Calculated properties

SevenNet-0 (machine-learned potential) gives HfSn$_3$O$_6$ (P4/mmm) (remark: without LO-TO splitting) a highest phonon wavenumber at q = 0 (without LO–TO splitting) of 739 cm^-1.
HSE06@PBE gives α-cesium tin triiodide (Pm-3m) (-1.2% axial strain in the [111] direction) a theoretical lowest direct bandgap of 0.792 eV.
MACE-MPA-0 (machine-learned potential) predicts that 4H-silicon carbide (P6$_3$mc) (-1% axial strain in the [11-20] direction) has a minimum optical phonon frequency ω$_{min}$ at the Γ point (imaginary modes negative) of 184.3 cm^-1.
revPBE+D3(BJ) predicts that In6AlP7 (R3m) has an orientationally averaged effective hole mass (harmonic average) of 0.183 m0.
r2SCAN+D3(BJ) predicts that ZrSiC$_2$ (P6$_3$mc) (-2.25% axial strain in the [0001] direction) has an electron effective mass m* of 0.52 m0.
GW (G0W0 from PBE) gives ordered WS$_{0.75}$Se$_{1.25}$ (Pm) (shear strain of +3.6% between the [010] and [001] directions) a theoretical lowest direct bandgap of 1.503 eV.
Tersoff (force field) predicts that wurtzite gallium(III) arsenide (P6$_3$mc) (+3.6% axial strain in the [0001] direction) has a minimum optical phonon frequency ω$_{min}$ at the Γ point (imaginary modes negative) of 88.24 cm^-1.
PET-OMat-S (machine-learned potential) gives titania (TiO$_2$) (P4$_2$/nmc) (remark: without LO-TO splitting) a highest phonon wavenumber at q = 0 (without LO–TO splitting) of 628 cm^-1. In the lab, TiO2 (P42/mnm) shows a highest zone-centre phonon of 828 cm⁻¹ (300 K, polarised Raman).
rVV10 predicts that platinum silicide (PtSi) (P6$_3$mc) has a mean density of states in a window of roughly ±0.2 eV centred on E$_F$ of 0.354 states/eV per atom, an average Fermi velocity of 8.742 10⁵ m/s and a ΔE (vs. Pnma phase) of 175.2 meV atom⁻¹.
DFT-PBEsol gives NaLiBi2O6 (R3) (on the lattice of NaLiNb2O6) a mean nearest-neighbour distance of 2.049 angstrom.
DFT-PBE gives Mg2CdPAs (P3m1) (-1.2% biaxial strain in the (0001) plane) a volume per atom of 20.9 Å³ per atom.
DFT-PBEsol gives In2TeS (Ima2) (-1.2% biaxial strain in the (001) plane) a longest Te–neighbour distance in the first coordination sphere of 2.817 angstrom and an ε$_⊥$ (normal to the (001) plane) of 0.991 %.
WC predicts that monoclinic hafnium dioxide (P2$_1$/c) (remark: doubtful: it includes the strain energy of another functional's geometry) has a formation energy per atom of -3.64 eV atom⁻¹. Experimentally, it has a formation enthalpy of -1144.7 kJ/mol (monoclinic, 298 K).
DFT-PBEsol predicts that ordered Ge$_{1.5}$Si$_{1.5}$N$_4$ (Cc) has an electron effective mass m* of 0.38 m0.
MACE-MPA-0 (machine-learned potential) gives Mn$_3$FeP$_4$ (Pm) (-0.75% equibiaxial strain in (010)) a volume per atom of 11.2 Å³ per atom.
SCAN gives CsLuMn$_2$O$_6$ (P-6m2) (at 3 GPa) a magnetization M of 0.60 μ_B/atom.
DFT-PBEsol gives ordered Sn$_{0.5}$Si$_{0.5}$C (P3m1) an electron effective mass m* of 0.40 m0.
DFT-PBEsol gives Cu$_4$In$_3$AlO$_8$ (P2/m) (at 2 GPa) a volume per atom of 12.5 Å³ per atom.
vdW-DF predicts that cubic perovskite calcium tin oxide (Pm-3m) has an electron effective mass m* of 0.15 m0.
DFT-PBEsol gives ordered AlP$_{0.25}$As$_{0.75}$ (R3m) (-3% equibiaxial strain in (0001)) a volume per atom of 21.3 Å³ per atom.
DFT-PBE predicts that Sc$_4$ZnPb (P-6m2) has a volume per atom of 22.6 Å³ per atom.
DFT-PBEsol predicts that double perovskite Ba$_2$CaOsO$_6$ (at 3 GPa) has a mean density of states in a window of roughly ±0.2 eV centred on E$_F$ of 0.522 states/eV per atom and a DOS spin polarization near E$_F$ of 57.48 %.
DFT-PBE gives ZrTiSiGe (Pm) (remark: doubtful: it includes the strain energy of another functional's geometry) a formation energy per atom of -0.74 eV atom⁻¹.
PBE+D3(BJ) predicts that TaWS$_4$ (P-6m2) (+2% equibiaxial strain in (0001)) has an ε$_⊥$ (normal to the (0001) plane) of -0.422 %.
DFT-PBEsol predicts that an ultrathin sheet of HfMoS$_4$ (in the unit cell of TiMoS$_4$) has a mean density of states in a window of roughly ±0.2 eV centred on E$_F$ of 0.519 states/eV per atom.
WC predicts that BaCoSO (Cmcm) (-2% equibiaxial strain in (100)) has a magnetization M of 0.74 μ_B/atom.
DFT (LDA) predicts that PbSiN$_2$ (P3m1) (-0.5% equibiaxial strain in (0001)) has an orientationally averaged effective hole mass (harmonic average) of 0.427 m0.
DFT (r2SCAN) gives TeMoO$_6$ (Cmmm) a theoretical band gap of 1.44 eV.
DFT (LDA) gives ordered Mg$_{0.5}$Zn$_{0.5}$O (P4/mmm) (remark: without LO-TO splitting) a highest phonon wavenumber at q = 0 (without LO–TO splitting) of 517 cm^-1.
PBE+U predicts that MgCr$_2$P$_4$O$_{14}$ (P-1) has a maximum spin magnetic moment on a single atom of 2.940 μ_B.
MACE-MPA-0 (machine-learned potential) predicts that Ta$_2$TiVC$_4$ (P2/m) (+1% equibiaxial strain in (001)) has a volume per atom of 10.5 Å³ per atom.
DFT-PBE gives an ultrathin sheet of titanium diselenide (TiSe$_2$) (remark: doubtful: it includes the strain energy of another functional's geometry) a formation energy per atom of -1.10 eV atom⁻¹.